DFT results

At the DFT (r2SCAN) level, a neutral F vacancy (site 3 of 3) in MgMn3F8 in Immm (24-atom cell) shows a total magnetic moment per cell of 11 μ_B and a highest spin moment of any atom of 4.697 μ_B.
At the SCAN level, N_O (next to 1 Ga and 3 Mg) in rhombohedral MgGaAlO4 in R3m, no. 160 (x_N = 25%) shows a total magnetic moment per cell of 1 μ_B and a highest spin moment of any atom of 0.733 μ_B.
According to DFT (PBEsol), the (001) facet of clinosafflorite (cobalt diarsenide) (8.0 Å slab) has a surface energy per unit area of 1.2 J m⁻².
At the DFT (PBE) level, N_O (site 4 of 4) in monoclinic ordered Ba0.5Sr0.5TiO3 in Cm, no. 8 (x_N = 4.17%) shows a total magnetic moment per cell of 1.003 μ_B.
According to DFT (PBE), a sheet of VNbAs2Br2 in Cm (1 layer) has a DOS near EF (about ±0.2 eV) of 0.633 states/eV per atom, a spin polarisation in the vicinity of the Fermi level of -27.94 % and a highest spin moment of any atom of 1.228 μ_B.
According to DFT (r2SCAN), hexagonal MoZr3N4(11-20) in P-6m2, no. 187 (6.2 Å slab) (remark: doubtful: it includes the strain energy of another functional's geometry) has a surface energy per unit area of 1.9 J m⁻².
According to DFT (PBEsol), Ag_Ti in monoclinic TiSi2O6 in C2, no. 5 (sublattice concentration 1/4) has a substitution energy E_sub of 12.5 eV.
According to DFT (PBE), the (010) surface of Ni2AlAs in Pmc21 (5.6 Å film) (remark: doubtful: it includes the strain energy of another functional's geometry) has a surface energy per unit area of 0.8 J m⁻².
According to DFT (PBEsol), neutral V_Ru in rhombohedral CoRu3Y2 in R-3m, no. 166 (simulation box of 24 atoms) has a mean outward relaxation of the nearest neighbours around the defect of 0.000 Å and a largest host-atom relaxation distance of 0.075 Å.
According to DFT (PBEsol), Mn substituting for Hf in C15 HfV2 in Fd-3m (1 in 8) has a substitution energy E_sub of 0.5 eV.
According to DFT (PBEsol), neutral Ge_Si (next to 4 Ge) in rhombohedral ordered Ge0.6Si0.4 in R-3m, no. 166 (simulation box of 30 atoms) has a mean outward relaxation of the nearest neighbours around the defect of 0.039 Å and a largest host-atom relaxation distance of 0.042 Å.
According to DFT (r2SCAN), Ge5Sn2C5 in Pm has a DOS near EF (about ±0.4 eV) of 0.207 states/eV per atom.
At the DFT (PBEsol) level, a neutral Se vacancy (next to 1 Cd and 3 Zn) in Cd4Zn2S3Se3 in P3m1 (36-atom cell, from the pure elements) shows an energy of formation of 3.2 eV.
According to DFT (PBE), monoclinic Zr5HfN6(100) in C2/m, no. 12 (13.8 Å slab) has a work function Φ of 2.2 eV.
According to DFT (PBEsol), monoclinic ordered In0.25Ga0.5Al0.25P in C2, no. 5 has an average distance between In and its 4 nearest neighbours of 2.515 Å and an average distance between Ga and its 4 nearest neighbours of 2.366 Å.
According to DFT (PBE), tetragonal GaIn2BaNaP4 in P-42m, no. 111 has an E_f of -0.2 eV atom⁻¹.
According to PBE+D3(BJ), the (100) surface of CaBe2Ge2 in P4/nmm (4.0 Å film) (remark: doubtful: the k-mesh, or the interpolation on it, may be too coarse) has a DOS near EF (about ±0.2 eV) of 0.380 states/eV per atom.
At the DFT (PBEsol) level, tetragonal Zr2CN in P4/nmm, no. 129 shows an a-axis length of 3.260 Å and a lattice constant c of 9.252 Å.
At the DFT (PBE) level, monoclinic ordered CoGe0.5Si0.5 in P21, no. 4 (remark: doubtful: it includes the strain energy of another functional's geometry) shows an E_f of -0.3 eV atom⁻¹.
At the DFT (LDA) level, W2ReMoS7Se in Pm (remark: doubtful: it includes the strain energy of another functional's geometry) shows a ΔE_mix vs. Pm W2Mo2S7Se and Pm W2Re2S7Se of -2.814 meV/atom.
At the r2SCAN+rVV10 level, a sheet of Bi4S3Te3 in Cm (2 layers) (remark: doubtful) shows an E_vac − E_CBM of 4.3 eV.
At the DFT (PBE) level, tetragonal Ni2LuGe2(100) in I4/mmm, no. 139 (8.1 Å slab) shows a mean nearest-neighbour (NN) spacing of 2.448 Å, a slab thickness d between the centres of the outermost atoms of 6.703 Å and a shortest nearest-neighbor distance of 2.325 Å.
According to DFT (PBE), vacancy-ordered double perovskite cesium hexachlorotitanate(111) (5.9 Å slab) (remark: doubtful: it includes the strain energy of another functional's geometry) has a surface energy per unit area of 0.0 J m⁻².
Measurements on ZrN (Fm-3m) find a volume of 11.99 Å³/atom (diffraction). At the PET-MAD-S 1.6 (machine-learned potential) level, ZrN in P63/mmc shows a volume per atom of 12 Å^3/atom.
According to DFT (PBE), the (11-20) facet of rhombohedral ScAlO3 (scandium aluminate) in R3c, no. 161 (5.1 Å slab) has a calculated band gap of 3.7 eV.
According to WC, cubic ordered Ba0.5Sr0.5Zr0.5Ti0.5O3 in F-43m, no. 216 has a volume per atom of 13 Å^3/atom.
In the lab, AlN (P63mc) shows an ionisation energy of 9.5 eV (air-exposed epitaxial film, unchanged after sputter and anneal, synchrotron ARUPS). According to r2SCAN+D4, wurtzite aluminum nitride(11-20) (9.4 Å slab) has an ionization energy of 6.0 eV.
According to PBEsol+U, Pb_In in 2H-copper indium oxide in P63/mmc, no. 194 (sublattice concentration 1/8) (remark: doubtful) has a total magnetic moment per cell of 0.000 μ_B and a highest spin moment of any atom of 0.000 μ_B.
In experiments on GeO2 (P42/mnm), the electronic permittivity is 4.1 (in the basal plane). In experiments on GeO2 (amorphous), the refractive index is 1.6. In experiments on GeO2 (hexagonal, P3121), the size of the birefringence is 0.04. At the DFT (PBEsol) level, alpha-cristobalite germanium dioxide in P41212, no. 92 shows an ε∞ (isotropic average) of 2.960, a directionally averaged long-wavelength refractive index of 1.720 and a double refraction (ne − no) of -0.008.
According to PBE+D4, the (101) surface of Bi2O2Te in I4/mmm (11.4 Å film) has an E_vac − E_CBM of 3.3 eV.
According to DFT (PBEsol), monoclinic Sn2SiGe3 in Cm, no. 8 has a minimum pair distance r_min (H atoms omitted) of 2.409 Å.
At the PBEsol+D3(BJ) level, monoclinic AlIn2PAs2(010) in Cm, no. 8 (6.3 Å slab) (remark: doubtful: it includes the strain energy of another functional's geometry) shows a surface energy per unit area of 1.0 J m⁻².